{"compound": "Ti10NiSnSb4", "space_group": "C2", "system": "neutral Ti-site vacancy (6-fold site), 32-atom cell", "method": "r²SCAN", "mean outward shift of the defect site's first shell of neighbours [Å]": -0.118, "largest shift of a host atom [Å]": 0.188}
{"compound": "YNiSiN", "system": "slab model of the (100) surface, about 7 Å thick (on the ordered crystal's own axes), with Co for the outermost Ni", "method": "SG4", "work function [eV]": 3.62}
{"compound": "Mg2CdN2", "space_group": "I4/mmm", "method": "LDA", "remark": "doubtful: it includes the strain energy of another functional's geometry", "formation energy [eV/atom]": -0.54}
{"compound": "HBiSe2O6", "system": "sheet", "method": "r2SCAN+D3(BJ)", "remark": "doubtful", "ionization energy [eV]": 6.25}
{"compound": "Co3Zn", "space_group": "R-3m", "system": "(10-10) slab, 5.1 Å film", "method": "HSEsol", "calculated band gap [eV]": 0.00}
{"compound": "Ag2Cu2In", "space_group": "R-3m", "system": "(10-11) surface, 7.5 Å film", "method": "HSE06", "remark": "doubtful: it includes the strain energy of another functional's geometry", "surface energy [J/m2]": 0.54}
{"compound": "Ba3Al2Sn3", "space_group": "P21/m", "method": "HSE06", "calculated gap between filled and empty levels [eV]": 0.000}
{"compound": "Ga3Al2N2P3", "space_group": "I-4m2", "system": "(100) slab, 5.4 Å film", "method": "r²SCAN", "ionization energy [eV]": 4.75}
{"compound": "CsVCl6", "space_group": "C2/m", "method": "HSE06", "formation energy [eV/atom]": -1.34}
{"compound": "CdSe", "space_group": "P42/mnm", "method": "Stillinger-Weber (force field)", "volume [Å³/atom]": 30.1, "measured": "CdSe (P63mc): volume 28.05 Å³/atom (diffraction)"}
{"compound": "Sr4Zn", "space_group": "I4/m", "system": "(101) slab, 14.9 Å film", "method": "vdW-DF3-opt1", "calculated band gap [eV]": 0.00}
{"compound": "In2GaAs2Sb", "space_group": "I-4m2", "method": "MACE-MPA-0 (machine-learned potential)", "remark": "without LO-TO splitting", "highest zone-center phonon frequency [cm-1]": 215}